Simulation summary

HSE06 predicts that double perovskite Ba2YSbO6 (Fm-3m) has a theoretical widest gap near the Fermi level of 5.724 eV and a theoretical gap between filled and empty levels of 5.724 eV. HSE06 predicts that calcium tellurate (Pbcn, No. 60) has a theoretical widest gap near the Fermi level of 4.485 eV and a theoretical gap between filled and empty levels of 4.485 eV. HSE06 predicts that a neutral Al-on-N antisite (site 2 of 4) in Y6ScAlN8 (R-3m) (48-atom cell) (remark: doubtful: the moment doesn't fit the electron count, so bands are partly filled on this k-mesh) has a theoretical widest gap near the Fermi level of 0.397 eV, a theoretical gap between filled and empty levels of 0.000 eV, a net spin moment of the cell of 2.5 μB and a largest spin moment on one atom of 0.773 μB. SOGGA gives I-site S (S_I) in H6AlO4I (C2/c, No. 15) (1 out of 4) a theoretical widest gap near the Fermi level of 3.214 eV and a theoretical gap between filled and empty levels of 0.491 eV. HSE06 predicts that a neutral vacant Mg site (Va_Mg) in CaMg2MnSe4 (Fmmm, No. 69) (32-atom simulation cell) has a theoretical widest gap near the Fermi level of 1.768 eV, a theoretical gap between filled and empty levels of 0.524 eV, a net spin moment of the cell of 2 μB and a largest spin moment on one atom of 4.462 μB. HSE06 predicts that a neutral In-on-Sc antisite defect (In_Sc) in Sc2InAl3N6 (P-3m1, No. 164) (48-atom simulation cell) has a theoretical widest gap near the Fermi level of 2.621 eV and a theoretical gap between filled and empty levels of 2.621 eV. RS-DDH gives Lu2MnSe4 (Fd-3m, No. 227) a theoretical widest gap near the Fermi level of 1.498 eV, a theoretical gap between filled and empty levels of 1.498 eV and a largest spin moment on one atom of 4.432 μB. r2SCAN+D3(BJ) gives In4Al3P2As5 (Cm, No. 8) a theoretical widest gap near the Fermi level of 1.022 eV and a theoretical gap between filled and empty levels of 1.022 eV. PBEsol gives Mg-site Sb (Sb_Mg) (12-fold site) in magnesium heptaboride (C2/m, No. 12) (1 out of 8) (remark: doubtful) a theoretical widest gap near the Fermi level of 0.473 eV. In experiments on undoped MgB7 (Imma), the band gap is 1.9 eV (single crystal, UV-vis spectroscopy). TASK predicts that As substituting for N (site 2 of 3) in Ba2VN3 (Cmce) (1 in 12) has a theoretical widest gap near the Fermi level of 1.783 eV and a theoretical gap between filled and empty levels of 1.783 eV. DD-RSH-CAM predicts that Cs2TiP2 (Ibam) has a theoretical widest gap near the Fermi level of 1.337 eV and a theoretical gap between filled and empty levels of 1.337 eV. HISS gives a neutral Se-on-Pb antisite (next to 4 S and 2 Se) in Pb4S3Se (Fmm2) (32-atom cell) a theoretical widest gap near the Fermi level of 0.804 eV and a theoretical gap between filled and empty levels of 0.804 eV.